DFT results

Within r2SCAN, a (10-10) film of Pd6Sn2Si (about 12 Å thick (on the ordered crystal's own axes)) is found to have a density of states within about 0.2 eV of the Fermi level of 0.305 states/eV per atom.
a (101̄0)-oriented Cu₂Au₇ surface (P6̄2m, no. 189) (20.0 Å film) was studied in vdW-DF-cx, where its work function equals 5.23 eV.
LaIrAl6 (P4/mmm) was studied in PBEsol, where its density of states within about 0.4 eV of the Fermi level equals 0.329 states/eV per atom.
A neutral F vacancy in CsHF (C2/m) (24-atom cell, from the pure elements) was studied in r2SCAN, where its formation energy equals 6.16 eV.
Within r2SCAN, Al₃ZnBa (I4mm, no. 107) is found to have a density of states within about 0.4 eV of the Fermi level of 0.340 states/eV per atom.
Within SevenNet-l3i5 (machine-learned potential), the (100) surface of Y4CSn2 (I4/mmm) (9.5 Å film) is found to have a surface energy of 0.84 J/m².
A silicon-on-zinc substitution in zinc metagermanate (Pnma, no. 62) (1 in 8) was studied in r2SCAN+D3(BJ), where its substitution energy equals 2.55 eV.
Within BLYP, a (001)-oriented clinopyroxene FeCaGe₂O₆ surface (10.4 Å film) is found to have an ionization potential of 2.99 eV.
The (100) surface of HfPt2Cu (I4/mmm) (7.9 Å film) was studied in r2SCAN+SOC (remark: doubtful: it includes the strain energy of another functional's geometry), where its surface energy equals 2.44 J/m².
Within r2SCAN+D3(BJ), a gallium-on-tantalum substitution in 2H-tantalum diselenide (1 in 8) is found to have a substitution energy of 3.05 eV.
Within r2SCAN, a (001)-oriented Zn₄Au₂Zr₃ surface (C2/m, no. 12) (21.0 Å film) is found to have a density of states within about 0.2 eV of the Fermi level of 0.677 states/eV per atom.
Within r2SCAN, a silicon-on-carbon substitution (site 5 of 5) in Nb₉TaC₅ (P3m1, no. 156) (6.67% Si) is found to have a lattice constant a of 3.153 Å, a lattice constant c of 24.98 Å, a mean distance from the doped site to its 6 nearest neighbours of 2.376 Å and a change in volume per atom of 1.774 %.
Mn6Ga5 (P63/mmc) was studied in r2SCAN, where its lattice constant a equals 8.388 Å and its lattice constant c equals 5.357 Å.
Within HSEsol, the (010) surface of Ga3NP2 (Imm2) (5.5 Å film) (remark: doubtful: it includes the strain energy of another functional's geometry) is found to have a surface energy of 1.13 J/m².
A hafnium-on-scandium substitution (next to 7 Ga) in Ga₃PdSc₄ (Pmm2, no. 25) (1 in 16) was studied in HSEsol, where its density of states within about 0.4 eV of the Fermi level equals 0.531 states/eV per atom.
Within r2SCAN+rVV10, the (101) surface of MnCo5Ga4 (P4/mmm) (11.1 Å film) (remark: doubtful: it includes the strain energy of another functional's geometry) is found to have a surface energy of 2.61 J/m².
a (100)-oriented KCsS surface (P4/nmm, no. 129) (15.1 Å film) was studied in HSEsol, where its calculated smallest direct gap equals 2.587 eV.
Within rVV10, antimony sulfoiodide (C2/m, no. 12) is found to have a calculated widest gap near the Fermi level of 1.165 eV and a calculated gap between filled and empty levels of 1.165 eV. Measurements on SbSI (paraelectric orthorhombic Pnma) find a band gap of 1.89 eV (single crystal, 300 K, optical absorption spectroscopy).
Ba4SrCaO6 (C2/m) was studied in rigid-ion Morse (force field), where its volume equals 18.8 Å³ per atom.
a (100)-oriented AlAg₂BO₄ surface (I4̄, no. 82) (9.6 Å film) was studied in r2SCAN, where its mean distance to the nearest neighbour equals 1.694 Å, its distance between the film's outermost nuclei equals 9.318 Å and its shortest distance between two atoms equals 1.432 Å.
Within r2SCAN, a (100)-oriented Zn₃Sr surface (Pmmn, no. 59) (10.7 Å film) is found to have a mean distance to the nearest neighbour of 2.716 Å, a distance between the film's outermost nuclei of 8.910 Å and a shortest distance between two atoms of 2.478 Å.
AgSc₃Cd₂ (P4/mmm, no. 123) was studied in r2SCAN, where its density of states within about 0.4 eV of the Fermi level equals 0.867 states/eV per atom, its shear modulus (Hill average) equals 38.10 GPa, its Young's modulus (Hill average) equals 98.26 GPa, its elastic constant C11 equals 108.6 GPa, its elastic constant C12 equals 59.21 GPa and its elastic constant C13 equals 66.62 GPa.
A neutral arsenic monovacancy in Ga₃AsSb₂ (Pmm2, no. 25) (24-atom cell) was studied in r2SCAN (remark: doubtful: a label or description may not fit the structure that was computed), where its calculated gap between filled and empty levels equals 0.000 eV.
Pb₄NaCs₃ (P2₁/m, no. 11) was studied in LDA, where its calculated widest gap near the Fermi level equals 0.592 eV and its calculated gap between filled and empty levels equals 0.592 eV.
Zn₃Cu₂PdHf₃ (P6̄2m, no. 189) was studied in WC, where its density of states within about 0.4 eV of the Fermi level equals 0.668 states/eV per atom.
Within mBEEF, Pd₂ZrMg (Fm3̄m, no. 225) is found to have a formation energy of -0.82 eV per atom.
Within r2SCAN, Ba₂P (Fd3̄m, no. 227) is found to have a formation energy of -1.04 eV per atom.
A titanium-on-germanium substitution in Ge₂N₂O (Cm, no. 8) (1 in 12) was studied in r2SCAN, where its substitution energy equals -3.17 eV.
Co₂WNbTi₂ (I4/mmm, no. 139) was studied in r2SCAN, where its density equals 9.457 g/cm³, its mean distance to the nearest neighbour equals 2.632 Å, its lattice constant a equals 4.371 Å, its lattice constant c equals 18.03 Å, its mean distance from Ti to its 8 nearest neighbours equals 2.636 Å and its mean distance from Nb to its 8 nearest neighbours equals 2.688 Å.
Within PBEsol+SOC, a (111) film of Rb2ZrBr6 (about 12 Å thick (on the ordered crystal's own axes)) is found to have an ionization potential of 6.23 eV.
A two-dimensional (2D) nanosheet of Pt₃S₂Te₄ was studied in AM05 (remark: doubtful: it includes the strain energy of another functional's geometry), where its formation energy equals -0.22 eV per atom.
A silver-on-copper substitution (next to 3 Au, 5 In and 6 Ni) in In₄Cu₂AuNi₅ (P3m1, no. 156) (1 in 6) was studied in r2SCAN+rVV10, where its density of states within about 0.4 eV of the Fermi level equals 0.490 states/eV per atom.